Calculated properties

[HSE06@PBE] BiSbSeTe2, sheet: calculated smallest direct gap = 1.720 eV
[DFT-r2SCAN] NaScSe2O6 (Pnma, No. 62): calculated smallest direct gap = 4.351 eV; vs experiment: optical gap = 5.5 eV (298 K, UV-vis diffuse reflectance)
[rev-vdW-DF2] WMoSe3Te (P3m1), -1.5% uniaxial strain along [1-100]: calculated smallest direct gap = 0.730 eV
[DFT-PBEsol] KBiO2 (R-3m): calculated smallest direct gap = 1.644 eV
[HSE06@PBE] Ga4P3F3 (C2, No. 5): calculated smallest direct gap = 1.464 eV
[DFT-PBE] Y6ScInN8 (P2/m), +0.5% biaxial strain in the (001) plane: calculated smallest direct gap = 0.517 eV
[DFT-PBE] ReO3-type WO3, (001)-plane biaxial strain: +1%, cell clamped out of plane: calculated smallest direct gap = 1.645 eV; vs experiment: unstrained WO3 (P21/c): smallest direct gap = 3.5 eV (direct optical gap, photoelectrochemical)
[GW (G₀W₀@LDA)] ordered Mg0.5Zn0.5O (P-6m2, No. 187): calculated smallest direct gap = 4.123 eV; vs experiment: Mg0.5Zn0.5O (alloy, P63mc): band gap = 4.5 eV (film)
[WC] Mg2HgSeTe2 (P3m1, No. 156): calculated smallest direct gap = 0.811 eV
[DFT-HSE06] ScAl2N3 (Immm, No. 71), fixed GaAl2N3 cell: calculated smallest direct gap = 3.565 eV
[HSE06@PBE] InGaAl2N4 (Pm, No. 6): calculated smallest direct gap = 2.876 eV
[DFT (LDA)] wurtzite-derived ZnSiN2: calculated smallest direct gap = 3.850 eV
[PBEsol+D3(BJ)] CdMg2ZnS3Se (Cm, No. 8), (001) plane strained biaxially by -1.2%: calculated smallest direct gap = 2.101 eV
[MS2] ScInAlN3 (P3m1, No. 156): calculated smallest direct gap = 2.642 eV
[HSE06@PBE] hexagonal GeSb4Te7 (P-3m1, No. 164), (0001) plane strained biaxially by -2.4% (remark: doubtful: the step to a band edge, which was taken from another method's bands, may not hold here): calculated smallest direct gap = 0.411 eV
[HSE06@PBE] ordered CdS0.5Se0.5 (P-4m2, No. 115): calculated smallest direct gap = 1.522 eV
[GFN1-xTB (tight binding)] 4H-GeC (P63mc), started as P63mc (form 1): calculated smallest direct gap = 3.014 eV
[DFT-r2SCAN] AlBN2 (P-6m2, No. 187), under 4.5 GPa: calculated smallest direct gap = 2.575 eV
[PBE0@PBE] Li2HOCl (Pnma, No. 62): calculated smallest direct gap = 7.634 eV
[HSE06@PBE] ordered Ge1.5Si1.5N4 (Imm2, No. 44), -4.5% uniaxial strain parallel to [100]: calculated smallest direct gap = 3.580 eV
[PW91] LiGaHf2O6 (Pmm2, No. 25), fixed LiInHf2O6 cell: calculated smallest direct gap = 1.511 eV
[DFT (LDA)] B4 MgO: calculated smallest direct gap = 3.398 eV; vs experiment: MgO (magnesia, Fm-3m): band gap = 7.8 eV
[HSE06+SOC] AuSbO2 (P4mm, No. 99) (remark: doubtful: the step to a band edge, which was taken from another method's bands, may not hold here): calculated smallest direct gap = 1.169 eV
[DFT-PBEsol] ordered Ge0.25Si0.75O2 (P3, No. 143): calculated smallest direct gap = 5.087 eV
[HSE06@PBE] WMoSeTe3 (P3m1, No. 156), (0001) plane strained biaxially by -0.5% (remark: doubtful: the step to a band edge, which was taken from another method's bands, may not hold here): calculated smallest direct gap = 1.325 eV
[DFT-HSE06] ZnSnBr6, two-dimensional structure: calculated smallest direct gap = 3.231 eV
[DFT-HSE06] ordered InP0.5As0.5 (P-4m2, No. 115): calculated smallest direct gap = 0.932 eV
[DFT-PBE] TiSiO4 (I4_1md, No. 109), under 6 GPa: calculated smallest direct gap = 1.581 eV
[GFN1-xTB (tight binding)] 2H-SiC (P63mc), +2.4% biaxial strain in the (10-10) plane: calculated smallest direct gap = 4.005 eV; vs experiment: unstrained SiC (cubic, F-43m): smallest direct gap = 6.0 eV (300 K)
[HSE06@PBE] HfSiC2 (P6_3mc, No. 186): calculated smallest direct gap = 1.642 eV
[GW (G₀W₀@PBE)] Sr2HfZrO6 (P4/mmm, No. 123), under 10 GPa: calculated smallest direct gap = 5.385 eV
[SCAN] In4AlP2Sb3 (Imm2, No. 44), (001) plane strained biaxially by -0.5% (remark: doubtful: the gap is so narrow that the bands may be crossed or inverted): calculated smallest direct gap = 0.062 eV